Simulation summary

Sr3WO6 [I41], no spin / r2SCAN+U / formation enthalpy -2.97 eV/atom
Be2 Te3 Zn1 [P3m1, No. 156], temperature: 300 / Boltzmann equation in the hybrid HSE06 / average κ$_{L}$ at room temperature (HSE06, BTE) 22.46 W/mK / lattice contribution to the thermal conductivity at room temperature, minimized over direction (Boltzmann equation, HSE06 hybrid functional) 16.98 W/mK / lattice thermal conductivity anisotropy ratio κ$_{max}$/κ$_{min}$ at room temperature (BTE, HSE06) 1.48 / HSE06 mean relative line width of the phonon modes at room temperature from the Peierls-Boltzmann equation 0.55 % / coherence fraction κ$_{C}$/κ$_{L}$ at room temperature (HSE06, BTE) 0.33 %
Pb1 Pt1 Ti1 [F-43m, No. 216] / HSE06 / calculated E$_{gap}$ 1.10 eV
Nb1 O5 P1 [Pna2$_{1}$, No. 33] / r2SCAN / formation enthalpy -2.65 eV/atom
CuZnO2 [P-4m2] / r2SCAN+U / formation enthalpy -1.13 eV/atom
Ag2 Cs1 Ga1 Rb2 S4 [P2$_{1}$/c, No. 14] / r2SCAN+rVV10 / compression modulus 21 GPa
O1 Pb1 [P4/nmm, No. 129] / r2SCAN / average volume per atom 21.2 Å³/atom; vs experiment: volume 19.83 Å³/atom (295 K, diffraction)
Mo1 Nb6 Pb1 Zr2 [P4/mmm, No. 123] / isotropic Eliashberg theory in r2SCAN / superconducting critical temperature T$_{c}$ from the isotropic Eliashberg equations 8.3 K
Fe2 O12 Ta1 W3 [P-1, No. 2] / r2SCAN (remark: the magnetic order is undecided) / magnetization M 0.39 Bohr magnetons per atom
(101) B2 Mo2 Ta5 W2 surface [Cmmm, No. 65] / r2SCAN / E$_{surf}$ 3.18 J/m2
Al1 N2 Ti1 [P4/mmm, No. 123] / r2SCAN+rVV10, from the optical spectrum / intraband plasma frequency 6.05 eV
perovskite CdVO$_{3}$ [Pnma, No. 62] / r2SCAN+U (remark: without LO-TO splitting) / top zone-centre optical mode 747 1/cm